Compound; Symmetry; Case; Method; Mean atomic volume [Å³/atom]; observed
zircon-type LuVO4; I41/amd; +1% uniaxial strain along [110]; PBEsol; 13; unstrained LuVO4 (I41/amd): volume 12.80 Å³/atom (298 K, diffraction)
NaUO4; R-3m; -; HSE12s; 13; volume 13.28 Å³/atom (diffraction)
cubic YPo; No. 225; -; PBEsol+SOC; 31; volume 30.53 Å³/atom (diffraction)
CsCuF6; R-3; -; HSE06; 18; -
triclinic C18H4Cl4N4S4; No. 2; at 0.5 GPa; PET-MAD-S 1.6+D3(BJ) (machine-learned potential); 13; C18H4Cl4N4S4 (P-1) at ambient pressure: volume 13.47 Å³/atom (93 K, diffraction)
monoclinic Fe2YLaCSi2; No. 8; -2.4% uniaxial strain along [010]; HSE06; 16; -
monoclinic Sn4Si9C; No. 8; +1.6% uniaxial strain along [001]; PBEsol; 22; -
hexagonal Ga3Pd2RhY3; No. 189; -; r2SCAN; 19; -
tetragonal AlTlAgNaS4; No. 82; -; PET-OMat-S (machine-learned potential); 25; -
trigonal PbFe2Ca3O9; No. 164; -; PBEsol; 12; -
triclinic C14H14N4O6; No. 2; at 1 GPa; r2SCAN+D3(BJ); 8; C14H14N4O6 (P-1) at ambient pressure: volume 9.58 Å³/atom (150 K, diffraction)
tetragonal Al3Cd4MgBa2; No. 115; -; optPBE-vdW; 27; -
orthorhombic C4H10N2O4; No. 19; -; r2SCAN+rVV10; 8; volume 8.11 Å³/atom (diffraction)
tetragonal SnMg2SiAs4; No. 82; +2% biaxial strain in the (100) plane; PET-MAD-S 1.6 (machine-learned potential); 26; -
rhombohedral Ge7Si2C; No. 160; -; PET-OMat-S (machine-learned potential); 21; -
orthorhombic CSe2; No. 60; at 6 GPa; r2SCAN+D3(BJ); 21; -